{"formula": "Fe3Co6InAl2", "sg": "Immm", "xc": "RPBE", "density of states within about 0.4 eV of the Fermi energy [states/eV per atom]": 0.415, "spin polarisation of the electronic states near the Fermi level [%]": 0.94, "largest atomic spin magnetic moment [μ_B]": 2.826}
{"formula": "Cs2PbSnBr6", "sg": "P4/m", "xc": "PET-OMat-S+D3(BJ) (machine-learned potential)", "formation energy per atom [eV atom⁻¹]": -1.5}
{"formula": "K2TaNbO6", "sg": "P4/mmm", "case": "[001], [100] shear strain component = +5.4%", "xc": "PBEsol0", "theoretical bandgap [eV]": 3.5, "lab value": "unstrained KTa0.5Nb0.5O3 (alloy): band gap 3.6 eV"}
{"formula": "rutile-type silica", "xc": "AM05", "mean atomic volume [Å^3/atom]": 8, "lab value": "volume 7.75 Å³/atom (diffraction)"}
{"formula": "In4Se3S", "sg": "P3m1", "xc": "LDA", "remark": "doubtful: it includes the strain energy of another functional's geometry", "formation energy per atom [eV atom⁻¹]": -0.5}
{"formula": "Na2CoSe2O8", "sg": "C2/c", "xc": "r2SCAN", "largest atomic spin magnetic moment [μ_B]": 2.720}
{"formula": "Hf2GeSiO8", "sg": "Pm", "case": "[001], [010] shear strain component = +1.5%", "xc": "PET-OMat-S (machine-learned potential)", "energy difference ΔE with respect to the unstrained lattice [meV atom⁻¹]": 0.887, "tangential stress [GPa]": 1.760}
{"formula": "tetragonal Ruddlesden-Popper Sr3Hf2O7", "xc": "r2SCAN", "a-axis length [angstrom]": 4.095, "lattice parameter c [angstrom]": 20.90, "crystal density [g/cm^3]": 6.933, "⟨dNN⟩ [angstrom]": 2.184, "minimum first-shell coordination distance d_min of Hf [angstrom]": 2.048, "d_max from Hf to its first coordination shell [angstrom]": 2.075}
{"formula": "LuTlSSe", "sg": "R3m", "xc": "revPBE", "mh* (harmonic average over directions) [m₀]": 0.304}
{"formula": "ZrSnSe4", "case": "ultrathin sheet", "xc": "PBEsol", "work function φ [eV]": 5.8}
{"formula": "MgCdCu2O4", "sg": "Pm", "xc": "MACE-MPA-0 (machine-learned potential)", "lowest optical phonon frequency at Γ (imaginary shown as negative) [cm⁻¹]": 65.71}
{"formula": "Al2B2N3As", "sg": "P3m1", "xc": "rev-vdW-DF2", "density of states within about 0.2 eV of the Fermi energy [states/eV per atom]": 0.078}
{"formula": "CoPdSi2", "sg": "P21", "case": "biaxially strained by -1.5% in the (001) plane", "xc": "PBEsol", "a-axis length [angstrom]": 4.521, "b-axis lattice constant [angstrom]": 4.544, "lattice parameter c [angstrom]": 4.706, "crystal density [g/cm^3]": 7.614, "⟨dNN⟩ [angstrom]": 2.367, "minimum first-shell coordination distance d_min of Pd [angstrom]": 2.426}
{"formula": "ZrPtSe4", "sg": "P2/c", "case": "biaxially strained by +0.5% in the (100) plane", "xc": "PBE+D3(BJ)", "remark": "without LO-TO splitting", "highest optical phonon frequency at Γ [cm⁻¹]": 256}
{"formula": "CoAg3", "sg": "R-3m", "xc": "AM05", "density of states within about 0.2 eV of the Fermi energy [states/eV per atom]": 0.806, "avg. Fermi velocity vF [10⁵ m/s]": 4.013, "spin polarisation of the electronic states near the Fermi level [%]": -65.53, "largest atomic spin magnetic moment [μ_B]": 1.765}
{"formula": "HfAsI", "sg": "P3m1", "case": "biaxially strained by +1% in the (0001) plane", "xc": "GLLB-SC", "theoretical minimum direct band gap [eV]": 2.584}
{"formula": "calcite lutetium borate", "xc": "HSE06@PBE", "theoretical minimum direct band gap [eV]": 7.188}
{"formula": "TiPtS4", "sg": "P2/m", "xc": "rev-vdW-DF2", "remark": "doubtful: it includes the strain energy of another functional's geometry", "formation energy per atom [eV atom⁻¹]": -1.0}
{"formula": "InGaAlSb3", "sg": "P3m1", "case": "biaxially strained by +1% in the (0001) plane", "xc": "PBEsol", "mean atomic volume [Å^3/atom]": 32}
{"formula": "MgPd3", "sg": "Cmmm", "xc": "PBE", "crystal density [g/cm^3]": 9.144, "⟨dNN⟩ [angstrom]": 2.764, "a-axis length [angstrom]": 5.728, "b-axis lattice constant [angstrom]": 7.405, "lattice parameter c [angstrom]": 2.942, "average Pd-site bond length (12 nearest neighbors) [angstrom]": 2.810}
{"formula": "NbTa2Al6", "sg": "C222", "xc": "MACE-MPA-0 (machine-learned potential)", "remark": "without LO-TO splitting", "highest optical phonon frequency at Γ [cm⁻¹]": 337}
{"formula": "cubic BaZrO3", "sg": "Pm-3m", "xc": "PBE", "lowest optical phonon frequency at Γ (imaginary shown as negative) [cm⁻¹]": 86.59, "one-third of the trace of the high-frequency dielectric tensor": 4.869, "long-wavelength index of refraction (isotropic average)": 2.207, "birefringence Δn (ne − no)": 0.000, "lab value": "electronic permittivity 4"}
{"formula": "rosiaite-type strontium metaantimonate", "case": "uniaxial [0001] strain of -3%, laterally clamped", "xc": "PBE+D3(BJ)", "remark": "doubtful", "mh* (harmonic average over directions) [m₀]": 3.534}
{"formula": "VNbO4", "sg": "Cmmm", "case": "biaxially strained by +1% in the (010) plane", "xc": "PBEsol", "density of states within about 0.2 eV of the Fermi energy [states/eV per atom]": 0.583, "spin polarisation of the electronic states near the Fermi level [%]": 83.74, "largest atomic spin magnetic moment [μ_B]": 1.229, "energy difference ΔE with respect to the unstrained lattice [meV atom⁻¹]": 3.613, "mean in-plane normal stress in the tension-positive convention [GPa]": 5.302}
{"formula": "Ge2Al2S5", "case": "ultrathin sheet", "xc": "PBE", "formation energy per atom [eV atom⁻¹]": -0.6}
{"formula": "MoRu", "sg": "P-6m2", "case": "biaxially strained by -3.6% in the (0001) plane", "xc": "rev-vdW-DF2", "density of states within about 0.2 eV of the Fermi energy [states/eV per atom]": 0.759, "avg. Fermi velocity vF [10⁵ m/s]": 6.137}
{"formula": "In4GaSb5", "sg": "R3m", "case": "uniaxial [11-20] strain of +1%, laterally clamped", "xc": "PBE", "energy difference ΔE with respect to the unstrained lattice [meV atom⁻¹]": 0.701, "stress along the uniaxial loading direction (positive for tension) [GPa]": 0.659}
{"formula": "Mn3PtN", "sg": "P-4m2", "case": "biaxially strained by -1.2% in the (001) plane", "xc": "PET-OMat-S (machine-learned potential)", "remark": "doubtful", "energy difference ΔE with respect to the unstrained lattice [meV atom⁻¹]": 2.592, "mean in-plane normal stress in the tension-positive convention [GPa]": -2.517}
{"formula": "TaSnTe4", "case": "ultrathin sheet, +2% equibiaxial in-plane strain", "xc": "PET-OMAD-S (machine-learned potential)", "energy difference ΔE with respect to the unstrained lattice [meV atom⁻¹]": 5.326, "average in-plane stress (tensile positive) [N/m]": 0.910}
{"formula": "cesium thallium trichloride (CsTlCl3)", "sg": "Fm-3m", "case": "biaxially strained by -2% in the (001) plane", "xc": "PBEsol", "mh* (harmonic average over directions) [m₀]": 0.487, "energy difference ΔE with respect to the unstrained lattice [meV atom⁻¹]": 5.222, "mean in-plane normal stress in the tension-positive convention [GPa]": -1.123}
{"formula": "CaSnSe2", "sg": "R-3m", "xc": "PBE", "mean atomic volume [Å^3/atom]": 28}
{"formula": "CaMgF4", "sg": "Cmmm", "case": "+3.6% uniaxial strain parallel to [100]", "xc": "HSE06@PBE", "theoretical minimum direct band gap [eV]": 8.791}